Task: estimate the r2SCAN+rVV10 with HSE06 band edges result for In(101)/single-layer WS2 (remark: this method failed a lab check: a barrier's change between two contacts, against spectra).
Answer: Schottky barrier Φn 0.306 eV and Schottky barrier Φp 1.76 eV

Task: estimate the r2SCAN+rVV10 result for SnF4(001) [I4/mmm]/CdS(100) [F-43m].
Answer: interfacial work of separation 0.736 J/m^2, shortest interfacial contact distance 2.28 Å and interface dipole 1.52 eV

Task: estimate the r2SCAN+rVV10 with HSE06 band edges result for the NbC(100) [Fm-3m]/BeTe(100) [F-43m] contact, lattice match 2 (remark: this method failed a lab check: a barrier's change between two metals on one substrate).
Answer: Schottky barrier Φn 1.83 eV and Schottky barrier Φp 0.557 eV

Task: estimate the r2SCAN+rVV10 result for DyScRu4Si2C2 in No. 38 (partner: Cu(001)).
Answer: r2SCAN+rVV10 work of adhesion Wad with Cu(001) 3.74 J/m^2

Task: estimate the r²SCAN result for Sc2Mg2Pt in No. 139.
Answer: K0 65 GPa

Task: estimate the r2SCAN+rVV10 result for BaTe(100) [Fm-3m]/SrGd2O4(001) [Pnma].
Answer: interfacial work of separation 0.707 J/m^2, shortest interfacial contact distance 2.66 Å and interface dipole -0.249 eV

Task: estimate the r2SCAN+rVV10 with HSE06 band edges result for the Ag(111) [Fm-3m]/MgO2H2(0001) [P-3m1] contact (remark: this method failed a lab check: a barrier's change between two metals on one substrate).
Answer: Schottky barrier Φn 4.80 eV and Schottky barrier Φp 1.75 eV

Task: estimate the r2SCAN+rVV10 result for Fm-3m PbTe(111) on I4/mcm TlInSe2(100).
Answer: interfacial work of separation 0.208 J/m^2, shortest interfacial contact distance 3.26 Å and interface dipole -0.0565 eV

Task: estimate the r2SCAN+rVV10 with HSE06 band edges result for the NaF(100) [Fm-3m]/Ca3PN(100) [Pm-3m] heterojunction, lattice match 4.
Answer: hole barrier from the film into the substrate -6.46 eV and electron barrier from the substrate into the film 0.758 eV

Q: What does r2SCAN+rVV10 give for Cu(111) [Fm-3m]/Ba3As2O8(0001) [R-3m] (remark: this method failed a lab check: work of separation)?
A: The interfacial work of separation is 0.415 J/m^2.

Q: What does r2SCAN+rVV10 give for Sb(0001) [R-3m]/SrCl2(111) [Fm-3m]?
A: The shortest interfacial contact distance is 3.60 Å and the interface dipole is 0.0151 eV.

Q: What does r2SCAN+rVV10 with HSE06 band edges give for the KMgF3(110) [Pm-3m]/Sr2Nb2O7(010) [Cmc21] heterojunction?
A: The hole barrier from the film into the substrate is -3.07 eV and the electron barrier from the substrate into the film is 2.67 eV.

Q: What does r2SCAN+rVV10 give for TiRu6Si5 in No. 65?
A: The adhesion energy per unit area on SrTiO3(001) at the r²SCAN+rVV10 level is 1.29 J/m^2.

Q: What does r2SCAN+rVV10 give for TaC(100) [Fm-3m]/VH2(110) [Fm-3m]?
A: The interfacial work of separation is 2.35 J/m^2, the shortest interfacial contact distance is 2.03 Å and the contact potential difference is -0.256 eV.

Task: estimate the r2SCAN+rVV10 with HSE06 band edges result for the BaZrO3(100) [Pm-3m]/YPO4(110) [I41/amd] heterojunction.
Answer: hole barrier from the film into the substrate 1.10 eV and electron barrier from the substrate into the film -2.09 eV

Task: estimate the r2SCAN+rVV10 result for NaF(100) [Fm-3m]/CdO(100) [Fm-3m], lattice match 2.
Answer: interfacial work of separation 0.388 J/m^2, shortest interfacial contact distance 2.67 Å and interface dipole -0.385 eV

Q: What does r2SCAN+rVV10 give for CdZnTe2(100) [P-4m2] [zincblende (110)]/BP(110) [F-43m]?
A: The interfacial work of separation is 0.901 J/m^2, the shortest interfacial contact distance is 2.34 Å and the interface dipole is -0.796 eV.

Q: What does r2SCAN+rVV10 with HSE06 band edges give for the NbAs(101) [I41md]/AlN(10-10) [P63mc] contact (remark: this method failed a lab check: a barrier's change between two metals on one substrate)?
A: The Schottky barrier Φn is 2.62 eV and the Schottky barrier Φp is 3.02 eV.

Task: estimate the HSE06 with spin–orbit coupling result for the Cd0.9375Zn0.0625Te/MgTe heterojunction grown on CdTe(001).
Answer: electron barrier from the first layer into the second layer 0.980 eV, hole barrier from the first layer into the second layer 0.686 eV, computed Eg(first layer) 1.27 eV and computed Eg(second layer) 2.93 eV

Task: estimate the r2SCAN+rVV10 with HSE06 band edges result for the Ti3O(0001) [P-31c]/Mg3Sb2(0001) [P-3m1] contact (remark: this method failed a lab check: a barrier's change between two metals on one substrate).
Answer: Schottky barrier Φn -0.329 eV and Schottky barrier Φp 0.846 eV

Task: estimate the r²SCAN result for the (100) surface plane of Lu2Zr4Ga3N3 in No. 63.
Answer: surface energy γ 1.75 J/m^2

Q: What does r²SCAN give for Pt3Ba on an amorphous SiO2 substrate (remark: a learned potential made the glass)?
A: The effective work function of the metal on the dielectric is 3.10 eV, the work function of the metal surface exposed by separating the interface is 2.09 eV and the ideal work of separation with unrelaxed surfaces is 0.968 J/m^2.

Q: What does a dielectric-dependent hybrid with spin–orbit coupling give for the KNbO3/AgNbO3 heterojunction grown on KTa0.5Nb0.5O3(001)?
A: The hole barrier from the first layer into the second layer is -0.678 eV, the computed Eg(first layer) is 2.90 eV and the computed Eg(second layer) is 2.24 eV.

Q: What does r2SCAN+rVV10 with HSE06 band edges give for F-43m AlP(110) on R-3m Sr3V2O8(01-12)?
A: The hole barrier from the film into the substrate is 3.35 eV and the electron barrier from the substrate into the film is 0.387 eV.

Q: What does r2SCAN+rVV10 give for TiN(001) on Al2O3(0001) (corundum structure) (remark: this method failed a lab check: a work of adhesion's change between two substrates)?
A: The interfacial work of separation is 1.10 J/m^2, the metal–substrate work of adhesion Wa (not exceeding 2σ_metal) is 1.10 J/m^2 and the contact angle (CA) is 112 deg.

Q: What does r2SCAN+rVV10 with HSE06 band edges give for F-43m CuI(100) on Pbam PbZrO3(001)?
A: The hole barrier from the film into the substrate is 1.05 eV and the electron barrier from the substrate into the film is 0.0705 eV.

Q: What does r2SCAN+rVV10 with HSE06 band edges give for the GaSe(0001) [P-6m2]/AgScSe2(10-10) [P-3m1] heterojunction?
A: The hole barrier from the film into the substrate is 0.145 eV and the electron barrier from the substrate into the film is 0.575 eV.

Q: What does r2SCAN+rVV10 give for ZrB2(10-11) [P6/mmm]/MgO(100) [Fm-3m], lattice match 2?
A: The shortest interfacial contact distance is 2.34 Å and the interface dipole is 1.50 eV.

Q: What does r2SCAN+rVV10 with HSE06 band edges give for Ama2 Sr2SnS4(010) on P4mm BaTiO3(110)?
A: The hole barrier from the film into the substrate is 1.69 eV and the electron barrier from the substrate into the film is 1.99 eV.

In experiments on Y2O3 (C-type cubic bixbyite, Ia-3), the bulk modulus is 147 GPa (powder, high-pressure XRD).
Q: What does r²SCAN give for A-type yttrium oxide in No. 164?
A: The K0 is 151 GPa.

Task: estimate the r2SCAN+rVV10 result for CdSe(110) [F-43m]/ZnSnSb2(110) [I-42d].
Answer: interfacial work of separation 1.04 J/m^2, shortest interfacial contact distance 2.47 Å and interface dipole 0.205 eV

Q: What does r2SCAN+rVV10 give for WN(10-12) [P-6m2]/MgO(100) [Fm-3m], lattice match 2 (remark: this method failed a lab check: work of separation)?
A: The interfacial work of separation is 1.96 J/m^2.